{"formula": "(1 1 -1)-oriented Ba2LaTaO6 surface", "sg": "C2/m", "xc": "DFT (r2SCAN)", "remark": "edges about 1.0 eV deeper on a face of like energy", "electron affinity (semilocal DFT) [eV]": 0.51, "ionization potential (semilocal DFT) [eV]": 4.65}
{"formula": "dugganite-type Pb3Zn3V2TeO14", "xc": "DFT (r2SCAN)", "rigidity modulus [GPa]": 24, "Young's modulus [GPa]": 63}
{"formula": "BaSiO3", "sg": "C2/c", "xc": "hybrid DFT (HSE06)", "computed band gap [eV]": 6.28}
{"formula": "double perovskite Ba2CaIrO6", "xc": "DFT (r2SCAN)", "volume per atom [Å³ per atom]": 14.7, "observed": "volume 14.63 Å³/atom (298 K, diffraction)"}